Computed values

## polar orthorhombic (Pca21) Hf0.5Zr0.5O2 with Ca on 3.12% of the cation sites and compensating vacancies on 1.56% of the O sites, (001) film at -2% biaxial strain, one quasi-random Zr16Hf15CaO63 cell
r2SCAN meta-GGA results
remark: not checked against measurements
lattice constant a: 5.164 Å
unit-cell edge b: 4.954 Å
unit-cell dimension along the c axis: 5.166 Å

## wurtzite AlN co-doped with Mg (33.3% of cation sites) and V (16.7% of cation sites), stress-free, one quasi-random Al24Mg16V8N48 cell
r²SCAN+rVV10 results
remark: not checked against measurements
lattice constant a: 3.212 Å
unit-cell dimension along the c axis: 5.014 Å

## Mg-substituted ZnO in the layered hexagonal phase, kept flat, with Mg at 16.7% cation-site occupancy, clamped to the wurtzite phase's (0001) plane at +1% biaxial strain, one quasi-random Zn40Mg8O48 cell
DFT (PBEsol) results
remark: not checked against measurements
lattice constant a: 3.269 Å
unit-cell dimension along the c axis: 4.745 Å

## Ga-substituted Al0.75Sc0.25N in the layered hexagonal phase, kept flat, with Ga at 16.7% cation-site occupancy, clamped to the wurtzite phase's (0001) plane at +2% biaxial strain, one quasi-random Al28Sc12Ga8N48 cell
r2SCAN meta-GGA results
remark: not checked against measurements
lattice constant a: 3.296 Å
unit-cell dimension along the c axis: 4.474 Å

## Cu5As2 [Ibam], axes c < a < b
r2SCAN meta-GGA results
a: 5.937 Å
unit-cell edge length b: 11.464 Å
length of lattice vector c: 5.521 Å
expt.: a = 5.977, b = 11.577, c = 5.491 Å (diffraction, on the paper's own axes)

## polar orthorhombic (Pca21) ZrO2 with Sb on 12.5% of the cation sites and compensating vacancies on 3.12% of the O sites, stress-free, one quasi-random Zr28Sb4O62 cell
r2SCAN meta-GGA results
remark: not checked against measurements
lattice constant a: 5.365 Å
unit-cell edge b: 5.105 Å
unit-cell dimension along the c axis: 5.130 Å

## aluminum-doped TiO2 anatase (4 Al in place of titanium and 2 vacant oxygen sites in 8 formula units), lowest arrangement found, stress-free, space group P1, the ideal anatase cell's axes a ≤ b
DFT (PBEsol) results
remark: not checked against measurements; the anatase cell is probably only metastable; the anatase cell is partly reconstructed
a: 3.382 Å
cell parameter along the b axis: 3.706 Å
length of lattice vector c: 10.265 Å
V_cell/Z: 30.83 Å^3
largest deviation of α, β or γ from 90°: 16.5 degrees

## polar orthorhombic (Pca21) Hf0.5Zr0.5O2 with Ce on 18.8% of the cation sites, stress-free, one quasi-random Hf13Zr13Ce6O64 cell
r²SCAN+rVV10 results
lattice constant a: 5.302 Å
unit-cell edge b: 5.128 Å
unit-cell dimension along the c axis: 5.149 Å

## polar orthorhombic (Pca21) HfO2 with La on 6.25% of the cation sites and compensating vacancies on 1.56% of the O sites, (111) film at 0% biaxial strain, one quasi-random Hf30La2O63 cell
DFT (PBEsol) results
remark: not checked against measurements
lattice constant a: 5.255 Å
unit-cell edge b: 5.045 Å
unit-cell dimension along the c axis: 5.093 Å

## polar orthorhombic (Pca21) ZrO2 with Y on 6.25% of the cation sites and compensating vacancies on 1.56% of the O sites, (001) film at -1% biaxial strain, one quasi-random Zr30Y2O63 cell
DFT-LDA results
remark: not checked against measurements
lattice constant a: 5.168 Å
unit-cell edge b: 4.981 Å
unit-cell dimension along the c axis: 5.097 Å

## zinc blende AlN with Ca on 8.33% of the cation sites and Si on 8.33% of the cation sites, stress-free, one quasi-random Al40Ca4Si4N48 cell
DFT (PBEsol) results
remark: not checked against measurements
lattice constant a: 4.425 Å

## wurtzite ZnO co-doped with Li (25% of cation sites) and Sc (25% of cation sites), stress-free, one quasi-random Zn24Li12Sc12O48 cell
DFT-LDA results
remark: not checked against measurements
lattice constant a: 3.335 Å
unit-cell dimension along the c axis: 4.661 Å